Calculated properties

DFT (r2SCAN) gives tetragonal MnSbO4 [No. 109] an atomic volume of 11.0 Å3/atom.

DFT (PBE) gives orthorhombic MnBe3 [No. 65] an atomic volume of 8.9 Å3/atom.

DFT (r2SCAN) gives KNiSnO4 [P2/c] an atomic volume of 14.5 Å3/atom.

DFT (PBE) predicts that hexagonal YPdPb [No. 189] has an atomic volume of 23.1 Å3/atom.

DFT (r2SCAN) gives triclinic Ca3Lu2Hf3O12 [No. 1] an atomic volume of 12.8 Å3/atom.

DFT (r2SCAN) gives tetragonal HfOSe [No. 129] an atomic volume of 17.5 Å3/atom.

DFT (r2SCAN) predicts that hexagonal Sc5Ga3 [No. 193] has an atomic volume of 21.0 Å3/atom.

r2SCAN+rVV10 predicts that tetragonal CsRbCl2 [No. 123] has an atomic volume of 31.7 Å3/atom.

DFT (r2SCAN) predicts that trigonal Ca7La2Os [No. 164] has an atomic volume of 41.7 Å3/atom.

DFT (r2SCAN) predicts that layered LiTiO2 (without spin polarization) has an atomic volume of 9.0 Å3/atom.

DFT (r2SCAN) gives OsO2 [P21/c] an atomic volume of 10.5 Å3/atom. Measurements on OsO2 (P42/mnm) find a volume of 10.75 Å³/atom (diffraction).

r2SCAN+U predicts that tetragonal BeMoO4 [No. 82] has an atomic volume of 19.0 Å3/atom.

DFT (PBE) predicts that hexagonal LiLaSbH [No. 187] has an atomic volume of 19.3 Å3/atom.

r2SCAN+rVV10 predicts that rhombohedral MgPSe3 [No. 148] has an atomic volume of 23.9 Å3/atom. When it is measured, the volume is 23.91 Å³/atom (diffraction).

r2SCAN+D4 predicts that trigonal As3O3Br3 [No. 162] has an atomic volume of 26.5 Å3/atom.

DFT (r2SCAN) predicts that tetragonal ZrOsIr4 [No. 123] has an atomic volume of 15.0 Å3/atom.

DFT (r2SCAN) predicts that rhombohedral Co2FeO4 [No. 166] has an atomic volume of 9.9 Å3/atom.

DFT (PBE) gives orthorhombic GaCrS3 [No. 70] an atomic volume of 18.9 Å3/atom.

r2SCAN+rVV10 gives monoclinic Sn2P2S6 [No. 14] an atomic volume of 23.0 Å3/atom. Measurements on Sn2P2S6 (P21/c) find a volume of 22.66 Å³/atom (diffraction).

DFT (r2SCAN) gives tetragonal ThZnSnO [No. 129] an atomic volume of 19.6 Å3/atom.

rev-vdW-DF2 gives Th2SeS3 [P21/m] an atomic volume of 22.9 Å3/atom.

r2SCAN+U gives tetragonal Cr2VO4 [No. 109] an atomic volume of 10.8 Å3/atom.

r2SCAN+rVV10 gives monoclinic RbY2SbS5 [No. 11] an atomic volume of 28.4 Å3/atom.

r2SCAN+rVV10 gives monoclinic RaSrAt4 [No. 6] an atomic volume of 49.7 Å3/atom.